Calculated properties

Calculations on Ga5NiMoTa in Pmm2, No. 25 with SevenNet-l3i5 (machine-learned potential) yield a volume of 15 Å³ per atom.

Calculations on IrPb6O in P-31m, No. 162 with DFT (r2SCAN) yield a volume of 27 Å³ per atom.

With r2SCAN+D3(BJ), we obtain for As5P3 in P1, No. 1 (P1 configuration, 42% heteroatomic pairs) a volume of 22 Å³ per atom.

With hybrid DFT (HSE06), we obtain for L12 AgPt3 a volume of 16 Å³ per atom. When AgPt3 (Pm-3m) is measured, the volume is 14.83 Å³/atom (diffraction).

With r2SCAN+D3(BJ), we obtain for lead(IV) sulfide in P4_2/nmc, No. 137 (remark: doubtful: it relaxed to a cell whose proportions differ from the given one's by over 8%) a volume of 27 Å³ per atom.

Calculations on Hf3In2 in R-3m (at 1 GPa) with DFT (r2SCAN) yield a volume of 21 Å³ per atom.

With DFT (r2SCAN), we obtain for Cu4Ag3Rh in I4/mmm, No. 139 a volume of 14 Å³ per atom.

With DFT (r2SCAN), we obtain for IrMo2O6 in P-3m1, No. 164 (7.5 GPa) (remark: not the ground state) a volume of 10 Å³ per atom.

With DFT (LDA), we obtain for Zn2CdTe3 in P3m1, No. 156 a volume of 30 Å³ per atom.

With PET-MAD-S 1.6 (machine-learned potential), we obtain for KAgO2 in Pmmm (-2% biaxial strain in the (001) plane) a volume of 15 Å³ per atom.

Calculations on AgAl in Cmmm with PET-OMAD-S (machine-learned potential) yield a volume of 19 Å³ per atom. In the lab, AgAl (R-3m) shows a volume of 17.18 Å³/atom (diffraction).

Calculations on Zn2PdCu3Ca in Fmm2, No. 42 (-1.6% (001) biaxial strain) with SevenNet-0 (machine-learned potential) yield a volume of 15 Å³ per atom.